DFT results

15R-zinc(II) sulfide, ε_biax = +3% in the (0001) plane by PBEsol → average electron effective mass 0.16 m₀; vs experiment: unstrained ZnS (phase not stated): electron mass = 0.28 m_e (300 K)
monoclinic LuYSi2O7 [C2], lattice parameters set to YLuGe2O7 values by LMBJ → average electron effective mass 2.51 m₀
tetragonal PbCs2F2Br4 [I4/mmm], lattice parameters set to Cs2PbF2Cl4 values by HSE06 → average electron effective mass 0.43 m₀
tetragonal barium lithium orthosilicate (Li2BaSiO4) [I-42m], +2% (100) biaxial strain, out-of-plane dimension fixed by TASK → average electron effective mass 0.69 m₀
GaAl4N5 [I4/m], -4.5% uniaxial strain along [100] by mBJ → average electron effective mass 0.42 m₀
rhombohedral KClF6 [R-3m], ε_biax = +0.8% in the (11-20) plane by BLYP+D3 (remark: doubtful) → average electron effective mass 1.49 m₀
triclinic C10H18Br2N4S2Sn [P-1], -1.2% strain applied along the [010] axis by optB88-vdW (remark: doubtful: the cell's symmetry or starting geometry may have kept it from a lower structure) → average electron effective mass 3.45 m₀
rhombohedral CdPb3S2Se2 [R3m], ε_biax = -0.75% in the (11-20) plane by r2SCAN (remark: doubtful) → average electron effective mass 0.18 m₀
tetragonal Hg2Pb3S4Se [I-4m2] by r2SCAN → average electron effective mass 0.75 m₀
monoclinic As2SO2 [C2], +4.5% (001) biaxial strain, out-of-plane dimension fixed by rev-vdW-DF2 → average electron effective mass 0.90 m₀
trigonal BeCd5SSe5 [P3m1] by GLLB-SC → average electron effective mass 0.13 m₀
SnH7N3O3 [P21/c] by r²SCAN+D3(BJ) (remark: doubtful) → average electron effective mass 3.73 m₀
orthorhombic calcium bromide chloride (CaBrCl) [Cmmm] by LDA → average electron effective mass 0.66 m₀
monoclinic Zn2Be2TeS3 [Cm] by r2SCAN (remark: doubtful) → average electron effective mass 0.41 m₀
Cu2InAlSSe3 [P1] by PBEsol → average electron effective mass 0.07 m₀
tetragonal ZrHf3O8 [I-42m], ε_biax = -2% in the (001) plane by LDA → average electron effective mass 0.96 m₀
orthorhombic silicon monotelluride (SiTe) [Cmc2_1], -0.75% strain applied along the [001] axis by LDA (remark: doubtful: the gap is so narrow that the bands may be inverted) → average electron effective mass 0.19 m₀
trigonal InHgCsF6 [P312] by PBEsol → average electron effective mass 0.73 m₀
orthorhombic Al3Ga2Sc3P8 [Cmm2], ε_biax = -0.8% in the (001) plane by PBEsol → average electron effective mass 0.34 m₀
rhombohedral CGa4Cl6O [R3m] by r²SCAN+D3(BJ) → average electron effective mass 1.24 m₀
triclinic C4H6Cl10Si4 [P-1] by rVV10 → average electron effective mass 0.82 m₀
orthorhombic Ga2Sr2O5 [Immm] by LDA → average electron effective mass 0.46 m₀
orthorhombic TiAg2S2Te [Cmc2_1] by r2SCAN → average electron effective mass 1.22 m₀
monoclinic Nb2Mg3S8 [C2/m] by PBEsol (remark: doubtful) → average electron effective mass 1.83 m₀
C8H6Cl4 [P-1], on the lattice of C8H6Br4 by r²SCAN+D3(BJ) (remark: doubtful) → average electron effective mass 3.12 m₀
ScBiO3 [C2/m] by PBEsol → average electron effective mass 0.80 m₀
cubic Zn4P6N12S [I-43m] by r2SCAN (remark: doubtful) → average electron effective mass 0.85 m₀
monoclinic TiK2Br4I2 [C2/m], under 3 GPa by r2SCAN (remark: doubtful) → average electron effective mass 1.46 m₀
zinc-blende CdSe [F-43m], +2.4% biaxial strain in the (110) plane by HSE12s → average electron effective mass 0.12 m₀; vs experiment: CdSe (F-43m): electron mass = 0.119 m_e (film, doped, 10.5 nm, 4.2 K, cyclotron resonance)
monoclinic Be2ZnS3 [Cc] by PBEsol → average electron effective mass 0.39 m₀
orthorhombic barium metasilicate (BaSiO3) [P2_12_12_1] by r2SCAN → average electron effective mass 0.44 m₀
rhombohedral tin(IV) sulfide (SnS2) [R-3m], ε_biax = +0.5% in the (10-10) plane by r²SCAN+D3(BJ) → average electron effective mass 0.56 m₀